Simulation summary

| Formula | Symmetry | System | Functional | Remark | Result | observed |
|---|---|---|---|---|---|---|
| tetragonal ordered CsBa$_{0.5}$Sr$_{0.5}$Cl$_{3}$ | P4/m | - | BEEF-vdW | doubtful | hole mass (harmonic mean over directions) 3.191 m_e | - |
| cubic AuNi | Pm$\bar{3}$m | - | r2SCAN+rVV10 | - | volume 13.7 Å³/atom | - |
| rhombohedral MnFe$_{2}$Pt | R$\bar{3}$m | - | MACE-MPA-0 (machine-learned potential) | not the ground state | elastic constant C44 47.51 GPa; Poisson's ratio (Hill average) 0.302; longitudinal speed of sound in a polycrystal 4.434 km/s; transverse speed of sound in a polycrystal 2.360 km/s; elastic Debye temperature 334.9 K | - |
| AuGaS2 | R-3m | - | r2SCAN meta-GGA | - | computed smallest direct gap 1.780 eV | - |
| 2H-SiC | P6$_{3}$mc | - | TM | - | volume 10.3 Å³/atom | volume = 10.34 Å³/atom (diffraction) |
| monoclinic RuAsSe | P2$_{1}$/c | - | PET-OMAD-S (machine-learned potential) | - | volume 17.3 Å³/atom | - |
| trigonal ordered Ta$_{0.5}$Nb$_{0.5}$SiC$_{2}$ | P3m1 | - | GGA-PBEsol | - | lowest optical phonon at the zone centre (negative if imaginary) 63.66 cm⁻¹ | - |
| Y3InN | Pm-3m | +2.25% biaxial strain in the (001) plane, other dimensions held | r2SCAN meta-GGA | - | lowest optical phonon at the zone centre (negative if imaginary) 102.2 cm⁻¹; resistivity from phonons at 300 K (in the basal plane) 28.20 μΩ cm; resistivity from phonons at 300 K (along c) 29.06 μΩ cm; electron-phonon coupling constant λ 0.224; electrons' mean free path at 300 K 8.792 nm | - |
| orthorhombic SBr | Aea2 | at 4 GPa | HSE06+BSE | - | binding energy of the lowest direct exciton 0.548 eV; energy of the lowest bright exciton 2.536 eV | - |
| monoclinic Na$_{2}$ScSbTe$_{4}$ | P2/m | - | PET-OMat-S (machine-learned potential) | - | lowest optical phonon at the zone centre (negative if imaginary) 43.76 cm⁻¹ | - |
| AgZnAsSe4 | I-4 | - | r2SCAN+D3(BJ)-ATM | without LO-TO splitting | top optical phonon 283 cm-1 | - |
| Cs2AgInCl6 double perovskite | Fm-3m | - | r2SCAN meta-GGA | without LO-TO splitting | top optical phonon 282 cm-1 | highest zone-centre phonon = 298 cm⁻¹ (powder, Raman spectroscopy) |
| monoclinic AlClBrI | P2$_{1}$/m | - | SCAN | doubtful: it includes the strain energy of another functional's geometry | energy of formation -1.22 eV/atom | - |
| TiRh2Al3 | P4/mmm | - | r2SCAN+rVV10 | - | density of states within about 0.2 eV of the Fermi level 0.380 states/eV per atom | - |
| monoclinic BaTeF$_{6}$ | C2/m | - | r2SCAN meta-GGA | doubtful | hole mass (harmonic mean over directions) 1.093 m_e | - |
| tetragonal MoZnAl$_{2}$ | I$\bar{4}$m2 | - | GGA-PBEsol | - | bulk modulus 150 GPa | - |
| trigonal Ti$_{6}$Al$_{2}$N | P$\bar{3}$m1 | - | GGA-PBEsol | without LO-TO splitting | top optical phonon 586 cm-1 | - |
| trigonal ordered Al$_{0.25}$Ga$_{0.75}$OF | P3m1 | - | r2SCAN+D3(BJ) | - | bulk modulus 174 GPa | - |
| rock-salt TaC | Fm$\bar{3}$m | -1.5% biaxial strain in the (110) plane | r2SCAN meta-GGA | - | volume 10.9 Å³/atom | unstrained TaC (Fm-3m): volume = 11.04 Å³/atom (diffraction) |
| Ca2Pd3Au | R-3m | - | GGA-PBEsol | - | elastic constant C33 190.1 GPa; elastic constant C44 40.00 GPa; Poisson's ratio (Hill average) 0.319; longitudinal speed of sound in a polycrystal 4.370 km/s; transverse speed of sound in a polycrystal 2.255 km/s; elastic Debye temperature 282.2 K | - |
| tetragonal AgCuAsO$_{4}$ | I$\bar{4}$ | - | MACE-MPA-0 (machine-learned potential) | - | lowest optical phonon at the zone centre (negative if imaginary) 37.06 cm⁻¹ | - |
| La3RuZn2 | P4/mmm | - | HISS | - | density of states within about 0.2 eV of the Fermi level 0.822 states/eV per atom | - |
| cubic CmNi$_{2}$ | Fd$\bar{3}$m | - | GGA-PBEsol | without LO-TO splitting | top optical phonon 280 cm-1 | - |
| tetragonal ordered Ba$_{0.5}$Sr$_{0.5}$In$_{0.25}$Ga$_{0.75}$Al | I4mm | - | r2SCAN+D4 | - | computed band gap 0.00 eV | - |